Simulation summary

With PBE+D3(BJ), we obtain for SnReS3Se (space group P3m1) (+2.4% uniaxial strain along [0001], other dimensions held) a mean distance to the nearest neighbour of 2.522 Å, a shortest distance from Sn to its first shell of neighbours of 2.567 Å and a longest distance from Sn to its first shell of neighbours of 2.702 Å. With PBEsol, we obtain for Ag2I3 (space group R-3c) a volume of 30.4 Å³/atom. With r2SCAN+D3(BJ), we obtain for trigonal Se (space group P3121) (-1% uniaxial strain along [11-20]) a calculated band gap of 1.08 eV. Experimentally, unstrained Se (hexagonal selenium, P3121) has a band gap of 1.8 eV (quoted experimental value). Calculations on LiBiHf2O6 (space group C2/m) (+1.6% biaxial strain in the (001) plane, other dimensions held) with SCAN yield a calculated smallest direct gap of 3.509 eV.